Simulation summary

| Crystal | Space group | System | Functional | Remark | Result | lab value |
|---|---|---|---|---|---|---|
| U2B3C2 | Cmmm, No. 65 | - | r2SCAN | the crystal is unstable | exothermicity of the reaction with ice 3.12 eV per molecule | - |
| Cu3TiO4 | Pnnm | - | r2SCAN | - | volume per atom 11.7 Å^3/atom | - |
| Zr2O | P-3m1, No. 164 | - | PBEsol | - | E_form -1.84 eV atom⁻¹ | - |
| BeSiF6 | R-3, No. 148 | - | r²SCAN0 | - | magnetic moment 0.00 μB/atom | - |
| SrBCBr | Cmce, No. 64 | - | r2SCAN | - | ρ 4.22 g/cm3; decomposition energy (negative if stable) 9 meV atom⁻¹; E_coh per atom 5.37 eV atom⁻¹ | - |
| YRe4B4 | P42/n, No. 86 | - | PBE | - | volume per atom 12.9 Å^3/atom | - |
| Ba2Ce2O5 | Ima2, No. 46 | - | r2SCAN | - | E_form -3.21 eV atom⁻¹ | - |
| Ba2HfSnO6 | Fm-3m | - | HSEsol | - | E_form -2.98 eV atom⁻¹ | - |
| KCrF3 (potassium chromium trifluoride) | P3121, No. 152 | - | r²SCAN+U | - | largest local moment 3.11 μB; saturation magnetization 0.64 T | KCrF3 (C2/m): ordered moment = 3.34 μB (for Cr, at 10 K, by neutron diffraction, on a polycrystal) |
| TlHg3O2F3 | R-3m | - | r²SCAN+rVV10 | - | ρ 10.01 g/cm3; decomposition energy (negative if stable) 40 meV atom⁻¹; E_coh per atom 2.59 eV atom⁻¹ | - |
| Co4Al2O9 | P-3c1, No. 165 | - | r²SCAN+U | - | magnetic moment 0.00 μB/atom | - |
| Hg3O(SO4) | Cm, No. 8 | spin-paired calculation | r2SCAN | - | volume per atom 17.3 Å^3/atom | - |
| NaSr3Zn5 | Fdd2 | - | r2SCAN | - | magnetic moment 0.00 μB/atom | - |
| NiS2 (nickel disulfide) | R-3m, No. 166 | - | r2SCAN | - | largest local moment 1.21 μB; saturation magnetization 0.00 T; absolute value of the spin polarization at E_F 0.0 %; lowest energy among non-FM spin configurations, referenced to FM -176.6 meV per magnetic atom | NiS2 (phase not stated): ordered moment = 1.17 μB (for Ni, composite of two coexisting orderings, below weak-ferromagnetic Curie point, non-unique structure model, neutron diffraction) |
| LiFeMoO4Cl | P21/m, No. 11 | - | r2SCAN | - | volume per atom 15.1 Å^3/atom | volume = 15.05 Å³/atom (diffraction) |
| CsLaS2 | P63/mmc, No. 194 | - | PBE0 | - | E_g (PBE0) 4.11 eV | - |